First-principles data

PET-OMat-S (machine-learned potential) run on V2WRe (Fm-3m, #225) finished: bulk elastic modulus = 260 GPa
MACE-MPA-0 (machine-learned potential) run on MgCu2SiO4 (P-3m1) finished: bulk elastic modulus = 137 GPa
BLYP+D3 run on stishovite (SiO2) (P42/mnm), at 8 GPa finished: bulk elastic modulus = 300 GPa; vs experiment: SiO2 (stishovite, P42/mnm) at ambient pressure: bulk modulus 316 GPa (adiabatic)
DFT-r2SCAN run on GaBP2 (P-4m2, #115) finished: bulk elastic modulus = 118 GPa
DFT-PBEsol run on Ba3ZrPb2O9 (P-3m1) finished: bulk elastic modulus = 134 GPa
PET-OMat-S (machine-learned potential) run on Co4InZn (P-6m2, #187) finished: bulk elastic modulus = 142 GPa
PET-OMat-S (machine-learned potential) run on InN finished: bulk elastic modulus = 119 GPa; vs experiment: bulk modulus 125 GPa (wurtzite, X-ray diffraction)
DFT-PBE run on LiNi2Sn (Fm-3m) finished: bulk elastic modulus = 110 GPa
PET-OMat-S (machine-learned potential) run on MoSiC2 (P63mc) finished: bulk elastic modulus = 199 GPa
PET-OMat-S (machine-learned potential) run on Ni finished: bulk elastic modulus = 207 GPa; vs experiment: bulk modulus 188 GPa (fcc, 0 K)
PET-MAD-S 1.6 (machine-learned potential) run on NaInS2 (I-42d, #122) finished: bulk elastic modulus = 32 GPa
SevenNet-l3i5 (machine-learned potential) run on BaCa4Si3 (P4/mmm, #123) finished: bulk elastic modulus = 38 GPa
PET-OMat-S (machine-learned potential) run on Y2AlN3 (P-3m1), at 10 GPa finished: bulk elastic modulus = 207 GPa
DFT-PBEsol run on Nb (Im-3m) finished: bulk elastic modulus = 183 GPa; vs experiment: bulk modulus 169 GPa (bcc)
PET-OMat-S (machine-learned potential) run on chalcopyrite LiInTe2 (I-42d, #122) finished: bulk elastic modulus = 23 GPa
GFN1-xTB (tight binding) run on wurtzite GaP (P63mc) finished: bulk elastic modulus = 69 GPa; vs experiment: GaP (F-43m): bulk modulus 91.43 GPa
DFT-PBE run on ScInN2 (Imma, #74) finished: bulk elastic modulus = 178 GPa
DFT-PBEsol run on Mg2Sn (Fm-3m, #225), lattice parameters set to Mg2Ge values finished: bulk elastic modulus = 85 GPa
PET-MAD-S 1.6 (machine-learned potential) run on Sn5C3 (Pmm2) finished: bulk elastic modulus = 94 GPa
MACE-MPA-0 (machine-learned potential) run on WPO5 (P4/nmm) finished: bulk elastic modulus = 108 GPa
DFT-r2SCAN run on diamond (C) finished: bulk elastic modulus = 454 GPa; vs experiment: bulk modulus 443 GPa (diamond, 298 K)
DFT (LDA) run on Cs2TiBrI5 (I4mm, #107) finished: bulk elastic modulus = 17 GPa
PET-OMat-S (machine-learned potential) run on NiCu3Al3 (Cm, #8) finished: bulk elastic modulus = 131 GPa
GFN1-xTB (tight binding) run on SnSi2Ge3 (Cm, #8), Cm site ordering finished: bulk elastic modulus = 72 GPa
DFT (LDA) run on PbGe3 (P3m1, #156) finished: bulk elastic modulus = 57 GPa
GFN1-xTB (tight binding) run on Ge3C (P-6m2, #187) finished: bulk elastic modulus = 75 GPa
SevenNet-l3i5 (machine-learned potential) run on ThCdSe3 (Cmcm, #63) finished: bulk elastic modulus = 66 GPa
PET-MAD-S 1.6 (machine-learned potential) run on Ta4VCN4 (Cm) finished: bulk elastic modulus = 284 GPa
DFT (LDA) run on wurtzite InP (P63mc, #186) finished: bulk elastic modulus = 72 GPa; vs experiment: InP (F-43m): bulk modulus 72.5 GPa
SevenNet-0 (machine-learned potential) run on HfCrTiN3 (Imm2, #44) finished: bulk elastic modulus = 261 GPa
CHGNet 0.3.0 (machine-learned potential) run on α-Fe finished: bulk elastic modulus = 109 GPa; vs experiment: bulk modulus 168.3 GPa (isothermal)
DFT-PBE run on In3GaSb4 (P-43m, #215) finished: bulk elastic modulus = 39 GPa